DFT results

Calculations on ZrPbO3 (Amm2) with DFT-HSE06 yield a calculated smallest direct gap of 4.01 eV, a calculated E_g (with SOC) of 3.43 eV, a volumetric mass density of 7.88 g/cc and an energy relative to competing phases of 49 meV per atom. Experiment gives ZrPbO3 (Pbam) a density of 8.3 g/cm³. With DFT-r2SCAN, we obtain for Zr11CeO24 (001) (P1) (remark: with the H2O split) a H2O adsorption energy at a metal or metalloid cation site of -1.43 eV and an E_ads(H2O) − E_ads(NH3) on a metal or metalloid ion of -0.30 eV. Calculations on SnGaCa (10-14) (P63/mmc) with DFT-r2SCAN yield a γ_surf of 0.66 J m-2. Calculations on cubic BaSnO3 (Pm-3m) with QSGW with the vertex yield a QP energy gap at the vertex-corrected QSGW level of 3.74 eV and a minimum vertical gap E_g,dir at the vertex-corrected QSGW level of 4.14 eV. In experiments on BaSnO3 (Pm-3m), the band gap is 3.1 eV (perovskite) and the smallest direct gap is 3.57 eV (cubic perovskite, single crystal, 300 K, STEM-EELS). Calculations on Hf3Se2 (P-3m1) with DFT-r2SCAN yield a ΔE_f of -0.65 eV per atom. With DFT-r2SCAN, we obtain for Y2Ge3O9 (P63/m) a ΔE_f of -2.53 eV per atom. With DFT-r2SCAN, we obtain for AlZn3Zr2 (0001) (R-3m) a γ_surf of 1.67 J m-2. With DFT-HSE06, we obtain for Ga2ZnGeN4 (P1) a calculated energy band gap of 2.92 eV. As measured, Ga2ZnGeN4 (alloy, P63mc) has a band gap of 3.02 eV. Calculations on Ta3Te2 (P-4m2) with r²SCAN+D4 yield a ΔE_f of 0.08 eV per atom. Calculations on the (02-3) surface of Gd8InAl7O24 (P-1) with DFT-r2SCAN yield a γ_surf of 1.45 J m-2. With DFT-HSE06, we obtain for CrSi23O48 (C2) a calculated energy band gap of 4.25 eV. Calculations on BaMnCO3F2 (P63/m) with r²SCAN+U yield a ΔE_f of -2.73 eV per atom. Calculations on La3CoGe3 (Imm2) with DFT-r2SCAN yield a volumetric mass density of 6.63 g/cc, an energy relative to competing phases of 61 meV per atom, a cohesive energy per atom of 4.77 eV per atom and an electronic density of states at the Fermi level N(E_F) of 0.52 per eV per atom. With DFT-r2SCAN, we obtain for Cu9Ta16O48 (Fmmm) a shear modulus of 104 GPa and a Young's modulus of elasticity of 266 GPa. Calculations on NiAs-type AlAs (11-22) (P63/mmc) with RPBE yield a ΔE_OH* (RPBE) of -1.16 eV, a ΔE_Cl (RPBE) of -1.15 eV and a relative adsorption energy E_ad(Cl) − E_ad(OH) at the RPBE level of 0.005 eV. With DFT-r2SCAN, we obtain for Mo14La3O30 (P-1) (remark: the magnetic order is undecided) a maximum atomic magnetic moment μ_max of 0.22 Bohr magnetons, a saturation magnetization of 0.02 T and a lowest energy among non-FM spin configurations, referenced to FM of -1 meV per magnetic atom. Calculations on La6CoIn2 (Amm2) with DFT-r2SCAN yield a ΔE_f of -0.30 eV per atom. With the study of a defect (r²SCAN, against HSE06's band edges), we obtain for the Co interstitial (Co_i) in Hf3GeO8 (I-42m) a ΔH_f of the defect at E_F = E_VBM + E_g/2 in its most favorable growth limit of 3.29 eV and an energy to form the interstitial from its elemental reservoir at a mid-gap Fermi level of 3.29 eV. Calculations on AlIr3Pr2 (10-12) (P63/mmc) with DFT-PBEsol yield a γ_surf of 1.65 J m-2. With r²SCAN+rVV10, we obtain for Y4C2Cl5 (C2/m) a volumetric mass density of 3.88 g/cc, an energy relative to competing phases of 63 meV per atom, a cohesive energy per atom of 5.50 eV per atom and an electronic density of states at the Fermi level N(E_F) of 0.16 per eV per atom. With r²SCAN+rVV10, we obtain for Bi3Sr5O (I4/mcm) a maximum atomic magnetic moment μ_max of 0.20 Bohr magnetons, a saturation magnetization of 0.00 T and a lowest energy among non-FM spin configurations, referenced to FM of -7 meV per magnetic atom. Calculations on TiHSe (P-6m2) with r²SCAN+rVV10 yield a ΔE_f of -0.83 eV per atom. Calculations on Hf12Ti24C35S (Pmmm) (no spin) with DFT-r2SCAN yield a volume of 11.1 A^3/atom. Calculations on ScInB2O6 (R-3) with DFT-r2SCAN yield a self-trapped hole level depth of 1.71 eV and an energy gain upon hole self-trapping of 0.54 eV.